Computed values

disodium hexahydroxoplatinate [P-3] / r2SCAN+rVV10 / volume 8.7 Å³ per atom; vs experiment: volume = 9.33 Å³/atom (diffraction)
Y2RhSi2 [C2/m] / r2SCAN / percent change of axes for 1 percent of volume (a) 0.39 / percent change of axes for 1 percent of volume (b) 0.28 / percent change of axes for 1 percent of volume (c) 0.33
SrLa2Se4 [I-42d], at a temperature of 600 K / r2SCAN+rVV10 / median free path (heat carriers) 6.2 nm / median speed (heat carriers) 2.1 km/s / median lifetime (heat carriers) 2.9 ps
AlSiP [R3m] / r2SCAN / largest Pockels coefficient 1.20 pm/V / largest n3r 33.8 pm/V / largest n3r over the permittivity along the field 3.09 pm/V
MgZn2(AsO4)2 [P21/c], electrons / r2SCAN + spin-orbit coupling / Seebeck coefficient at 900 K (doping 1e+18 per cm³) -517 μV/K / Seebeck coefficient at 900 K (doping 1e+19 per cm³) -320 μV/K / Seebeck coefficient at 900 K (doping 1e+20 per cm³) -142 μV/K
CsBiNb2O7 [Pmc21] / r2SCAN / refractive indices for light polarised (along a) 2.003 / refractive indices for light polarised (along b) 2.189 / refractive indices for light polarised (along c) 2.164
Mg2Se3O8 [C2/c] / r2SCAN / rms displacement at 298 K (Mg, a) 0.099 Å / rms displacement at 298 K (Mg, b) 0.091 Å / rms displacement at 298 K (Mg, c) 0.086 Å / rms displacement at 298 K (Se, a) 0.101 Å / rms displacement at 298 K (Se, b) 0.095 Å / rms displacement at 298 K (Se, c) 0.100 Å
Bi4V2O11 [Cm] / r2SCAN (remark: has imaginary modes) / most imaginary phonon frequency -25 cm-1 / highest phonon frequency 980 cm-1 / highest longitudinal phonon frequency at gamma 971 cm-1
ordered Mg0.25Cd0.75O [P-43m], p-type carriers / r2SCAN + spin-orbit coupling (remark: The undoped crystal's own electrons and holes change the coefficient by 10 μV/K or more up to 10¹⁸ per cm³ at 600 K and up to 10¹⁹ at 900 K, and the second set's often at heavier doping and lower temperature too. Those values, of which some even have their sign reversed, hang on the gap, and on giving electrons and holes the same relaxation time. r2SCAN usually makes a gap too narrow. HSE06 gives these bands a gap of 1.83 eV) / Seebeck coefficient at 900 K (doping 1e+18 per cm³) -252 μV/K / Seebeck coefficient at 900 K (doping 1e+19 per cm³) 557 μV/K / Seebeck coefficient at 900 K (doping 1e+20 per cm³) 489 μV/K / Seebeck coefficient at 900 K (doping 1e+21 per cm³) 291 μV/K
Ba2SiP2 [P21/c] / r2SCAN and r2SCAN+rVV10 / static dielectric constant 16.1
Sr3MgGe2 [Ibam], at a temperature of 600 K / r2SCAN / frequency below which heat is carried (50%) 35 cm-1 / frequency below which heat is carried (90%) 118 cm-1
KAsOF4 [P21/c] / r2SCAN / rms displacement at 298 K (K, a) 0.168 Å / rms displacement at 298 K (K, b) 0.159 Å / rms displacement at 298 K (K, c) 0.140 Å / rms displacement at 298 K (As, a) 0.139 Å / rms displacement at 298 K (As, b) 0.123 Å / rms displacement at 298 K (As, c) 0.112 Å
LiScSi2O6 clinopyroxene [C2/c] / r2SCAN / strongest infrared line 870 cm-1 / strongest infrared line's intensity 1476 km/mol / total infrared intensity 8648 km/mol / highest polar longitudinal frequency 1166 cm-1
SrCrF5 [C2/c] / r2SCAN+U / vibrational free energy (50 K) 50 meV/atom / vibrational free energy (100 K) 48 meV/atom / vibrational free energy (200 K) 34 meV/atom / vibrational free energy (298 K) 12 meV/atom / vibrational free energy (600 K) -96 meV/atom / vibrational free energy (1000 K) -296 meV/atom
L10 TiGa [P4/mmm] / r2SCAN / superconducting temperature at other mu star (0.10) 0.30 K / superconducting temperature at other mu star (0.16) 0.00 K
Pb4SeBr6 [Imm2] / r2SCAN and r2SCAN+rVV10 / largest electrons' part of the Pockels coefficient 0.94 pm/V